[WC] B2 NiAl [Pm3̄m, no. 221], -1% uniaxial strain along [110]: density of states within about 0.2 eV of the Fermi level = 0.413 states/eV per atom, mean Fermi velocity = 7.005 10⁵ m/s
[PBEsol] ZnMoO₄ [I4₁/a, no. 88], at 4 GPa: lowest optical phonon at the zone centre (negative if imaginary) = -69.46 cm⁻¹
[LDA] W₄NbC₅ [Amm2, no. 38]: volume = 10 Å³ per atom
[PBEsol] Pb₅HgSe₄Te₂ [P6̄m2, no. 187]: energy of formation = -0.3 eV per atom
[r2SCAN] FrTl2NbS4 [I-42m]: volume = 33 Å³ per atom
[r2SCAN] In₅GaAs₆ [P4̄m2, no. 115] (remark: without LO-TO splitting): top optical phonon = 247 cm⁻¹
[r2SCAN] Li₂AlGaSe₄ [I4̄, no. 82]: density = 3.805 g/cm³, mean distance to the nearest neighbour = 2.436 Å, lattice constant a = 5.873 Å, lattice constant c = 10.79 Å, mean distance from the Ga site to its 4 nearest neighbours = 2.415 Å
[PBEsol+D3(BJ)] Al4P3As [P3m1]: energy of formation = -0.5 eV per atom
[PBEsol] rock-salt NaF [Fm-3m], -3% biaxial strain in the (111) plane (remark: doubtful; without LO-TO splitting): top optical phonon = 278 cm⁻¹ [experiment: unstrained NaF (Fm-3m): highest zone-centre phonon = 250.5 cm⁻¹]
[HSE06] Li₄CuNCl₂ [Immm, no. 71]: theoretical band gap = 2.5 eV
[r2SCAN] SrSnS2 [R-3m]: energy of formation = -1.4 eV per atom
[HSE06] AgSnBi [F4̄3m, no. 216]: theoretical band gap = 0.0 eV
[r2SCAN+D3(BJ)] YFBr₂ [P6₃/mmc, no. 194]: energy of formation = -3.1 eV per atom
[PBEsol+D3(BJ)+SOC] KGaPH [P3m1, no. 156]: mean electron mass = 0.15 electron masses
[r2SCAN] TiPd7 [Fm-3m], +3% biaxial strain in the (001) plane: volume = 15 Å³ per atom
[r2SCANh] InS [Pnnm, no. 58] (remark: doubtful: the result may owe much to the strain of another method's geometry): theoretical smallest direct gap = 2.662 eV [experiment: smallest direct gap = 2.58 eV (orthorhombic, single crystal, 10 K, optical absorption)]
[TM] CaMn₂As₂ [P3̄m1, no. 164], +3% biaxial strain in the (0001) plane, other dimensions held (remark: not the ground state): theoretical band gap = 0.0 eV
[HSE06] La₂InFeO₆ [R3̄, no. 148], on the lattice of La2GaFeO6: largest spin moment on one atom = 4.116 μB
[LDA] BaGa₂Te₄ [Cccm, no. 66]: volume = 33 Å³ per atom
[SCAN] Cs2SrSn2SeS3 [Cm] (remark: doubtful: it includes the strain energy of another functional's geometry): energy of mixing from Cs2SrSn2Se4 and Cs2SrSn2S4 in the C2/m structure = 0.242 meV/atom
[HSE06+D3] CuAu-ordered CuAlSe₂, -0.8% uniaxial strain along [110]: theoretical band gap = 2.1 eV [experiment: unstrained CuAlSe2 (I-42d): band gap = 2.5 eV (optical absorption and thermoreflectance)]
[r2SCAN] enargite Cu₃AsS₄, +1% biaxial strain in the (100) plane: lowest optical phonon at the zone centre (negative if imaginary) = 63.90 cm⁻¹
[r2SCAN] Ba₃La [Cmmm, no. 65]: volume = 55 Å³ per atom
[vdW-DF2] SrCdF4 [I41/a] (remark: doubtful): hole mass (harmonic mean over directions) = 4.580 m_e
[WC] In₃GaAlN₅ [R3m, no. 160]: theoretical band gap = 0.2 eV
[PBEsol+D3(BJ)] ordered GaP₀.₇₅Sb₀.₂₅ [I4̄2m, no. 121]: volume = 22 Å³ per atom
[SevenNet-l3i5+D3(BJ) (machine-learned potential)] LuScSe₂BrCl [Pmm2, no. 25], on the lattice of LuScS2BrCl (remark: without LO-TO splitting): top optical phonon = 284 cm⁻¹
[PET-OMat-S (machine-learned potential)] BeZnSn₂Sb₃P [P1, no. 1]: bulk modulus = 48 GPa
[r2SCAN+D3(BJ)] Cr₂CP₂ [R3̄m, no. 166]: density of states within about 0.2 eV of the Fermi level = 0.819 states/eV per atom
[r2SCAN] La₂Ag₃In [Cm, no. 8]: volume = 25 Å³ per atom
[r2SCAN+rVV10] WMo₃S₆Te₂ [P3m1, no. 156]: energy of formation = -0.8 eV per atom
[r2SCAN+D3(BJ)] In3GaTe2SeS [Cm], +2.25% shear strain between [001] and [010]: energy relative to the unstrained cell = 1.166 meV/atom, shear stress = 0.528 GPa